Simulation summary

formula  space group  case  method  remark  static relative permittivity  experimental value
potassium sodium zinc telluride KNaZnTe2  I-4m2  -  r2SCAN+D3(BJ)-ATM  -  16  -
magnesium germanium nitride (MgGeN2)  I-42d  -  r2SCAN+D3(BJ)-ATM  -  9  -
potassium hydride (KH)  P63/mmc  -  r2SCAN meta-GGA  -  7  -
CsMg4SbBi2  P4/mmm  -  r2SCAN+D3(BJ)-ATM  doubtful  14  -
SrPbNb2O8  C2/m  -  DFT (PBEsol)  -  9  -
wurtzite magnesium selenide  P63mc  -1% equibiaxial strain in (0001)  r2SCAN meta-GGA  -  7  -
Rb2SiSe3  P-1  -  r2SCAN meta-GGA  -  7  -
zinc aluminum tin nitride ZnAl2SnN4  Pm  -  DFT (PBEsol)  doubtful  11  -
SnO2  Pbca  -  DFT (PBEsol)  doubtful  11  SnO2 (P42/mnm): static permittivity = 9 (ceramic)
cesium aluminum sulfide CsAlS2  C2/c  -  DFT (PBEsol)  -  8  -
A-type yttrium oxide  -  -  DFT (PBEsol)  -  20  Y2O3 (cubic, Ia-3): static permittivity = 15
tetragonal SrHfO3  I4/mcm  -0.75% biaxial strain in the (110) plane  r2SCAN meta-GGA  -  34  unstrained SrHfO3 (orthorhombic perovskite, Pnma): static permittivity = 26.2 (300 K, parallel-plate capacitance)